compound & space group & case & method & remark & result & expt. \\
\hline
CrO & P4$_2$/mmc, no. 131 & -0.8% biaxial strain in the (001) plane & WC & - & magnetization M 0.00 μB/atom & - \\
Nb$_4$Mn$_4$Ni$_4$Tl$_3$Ga & P-43m, no. 215 & on the lattice of Nb4Mn4Ni4Al3Ga & HISS & - & mean density of states in a window of roughly ±0.4 eV centred on E$_F$ 0.442 states/eV per atom & - \\
Ga$_5$P$_2$As$_2$Sb & C2, no. 5 & - & MACE-MPA-0 (machine-learned potential) & - & Debye temperature derived from elastic moduli 321.1 K & - \\
CdHg$_3$Zn$_4$Se$_8$ & P3m1, no. 156 & -1.6% biaxial strain in the (10-10) plane & GW (G₀W₀@r2SCAN) & - & calculated direct band gap 0.541 eV & - \\
SbTeSe$_3$ & P2$_1$/m, no. 11 & at 3 GPa & HSE06 & doubtful: the cell's symmetry or starting geometry may have kept it from a lower structure & mean density of states in a window of roughly ±0.2 eV centred on E$_F$ 0.285 states/eV per atom & - \\
Li$_3$In$_2$ & R-3m, no. 166 & - & r2SCAN & - & atomic volume 18.8 Å³ per atom & volume 19.18 Å³/atom (diffraction) \\
WSn2Se6 & P-6m2 & - & r2SCAN & - & mean density of states in a window of roughly ±0.2 eV centred on E$_F$ 0.172 states/eV per atom & - \\
ScCrO$_4$ & I4$_1$/amd, no. 141 & started as Fddd & MACE-MPA-0 (machine-learned potential) & - & atomic volume 12.1 Å³ per atom & - \\
C$_2$H$_6$Cd & P2$_1$/c, no. 14 & - & HSE06+D3 & - & calculated electronic band gap 4.86 eV & - \\
Eu$_2$In$_6$Cd & P-3m1, no. 164 & - & PBEsol & - & bulk modulus B 49 GPa & - \\
ZrVSe$_4$ & P2/m, no. 10 & - & rev-vdW-DF2 & - & enthalpy of formation -0.98 eV atom⁻¹ & - \\
YZrPt$_2$ & P4/mmm, no. 123 & - & r2SCAN & - & elastic stiffness coefficient c$_{13}$ 104.6 GPa; elastic stiffness coefficient c$_{33}$ 192.2 GPa; elastic stiffness coefficient c$_{44}$ 23.96 GPa; polycrystalline Poisson's ratio ν (Hill average) 0.384; polycrystalline longitudinal elastic wave velocity v$_l$ 3.910 km/s; polycrystalline shear wave velocity 1.698 km/s & - \\